First-principles data

SrPd4O8 (R-3m) was studied in MACE-MPA-0 (machine-learned potential), where its average volume per atom equals 15.6 Å³/atom.
HfZr4Zn5 (P4/mmm) (-1.6% uniaxial strain along [100]) was studied in PET-OMat-S (machine-learned potential), where its average volume per atom equals 18.5 Å³/atom.
Within PET-OMat-S (machine-learned potential), TiPtGe2 (Pmc21) (+3% uniaxial strain parallel to [010]) (remark: doubtful: it relaxed to a cell whose proportions differ from the given one's by over 8%) is found to have an average volume per atom of 17.1 Å³/atom.
Within rev-vdW-DF2, MoS3 (Pnma) (-1.2% biaxial strain in the (001) plane) is found to have an average volume per atom of 23.5 Å³/atom.
Within DFT-PBEsol, Rb2PbSn2Se4 (C2/m) is found to have an average volume per atom of 31.6 Å³/atom.
Within DFT-r2SCAN, Ni3P-type Ta3Ge (under biaxial strain of -1.5% in the (001) plane) is found to have an average volume per atom of 17.0 Å³/atom.
Within DFT-r2SCAN, Hg3CdS2Se2 (Cmm2) is found to have an average volume per atom of 27.7 Å³/atom.
Within DFT-HSE06, Hf3ZrN2Te2 (P3m1) is found to have an average volume per atom of 17.1 Å³/atom.
Within DFT-PBEsol, Rh2Co3 (Fmmm) (under 10 GPa) is found to have an average volume per atom of 11.7 Å³/atom.
Experimentally, unstrained Bi2Se2Te (R-3m) has a volume of 29.43 Å³/atom (diffraction). Within CHGNet 0.3.0+D3(BJ) (machine-learned potential), Bi2Se2Te (R3m) (under biaxial strain of +2% in the (0001) plane) (remark: doubtful: it relaxed to a cell whose proportions differ from the given one's by over 8%) is found to have an average volume per atom of 29.5 Å³/atom.
Co3PtNi2 (P2/m) was studied in r²SCAN+rVV10, where its average volume per atom equals 11.5 Å³/atom.
Within DFT-HSE06, Ti2CrCN2 (Fmm2) (under 8 GPa) is found to have an average volume per atom of 9.1 Å³/atom.
Within DFT-r2SCAN, CsCr5Se8 (C2/m) (at 2 GPa) is found to have an average volume per atom of 21.6 Å³/atom.
TiAgGa (P63/mmc) (+0.5% biaxial strain in the (0001) plane) was studied in SevenNet-0 (machine-learned potential), where its average volume per atom equals 17.0 Å³/atom.
Within DFT-r2SCAN, CaMnRhP2 (I-4m2) is found to have an average volume per atom of 15.6 Å³/atom.
Experiment gives unstrained FeS2 (Pnnm) a volume of 13.61 Å³/atom (diffraction). Within TPSS, orthorhombic FeS2 (+2.4% uniaxial strain parallel to [010]) is found to have an average volume per atom of 13.9 Å³/atom.
LiNaPb2Cl6 (R3) was studied in DFT-PBEsol, where its average volume per atom equals 26.1 Å³/atom.
PdCo3SiGe3 (Cm) (under biaxial strain of -0.8% in the (100) plane) was studied in HISS, where its average volume per atom equals 13.0 Å³/atom.
Within rVV10, COTe (R3m) is found to have an average volume per atom of 26.2 Å³/atom.
TiTaNbMo6 (P312) (under biaxial strain of -1.5% in the (0001) plane) was studied in DFT-r2SCAN, where its average volume per atom equals 16.0 Å³/atom.
Within MACE-MPA-0 (machine-learned potential), ScZrBi (I4/mmm) is found to have an average volume per atom of 24.4 Å³/atom.
Zr2MoSb (P4/mmm) was studied in SOGGA, where its average volume per atom equals 19.5 Å³/atom.
Within DFT-PBEsol, Sn3ZrO (Pm-3m) is found to have an average volume per atom of 20.0 Å³/atom.
Within HSE06+D3(BJ), C8H6N2O2Te4 (P-1) (at 4 GPa) (remark: doubtful: the cell isn't fully relaxed) is found to have an average volume per atom of 11.7 Å³/atom.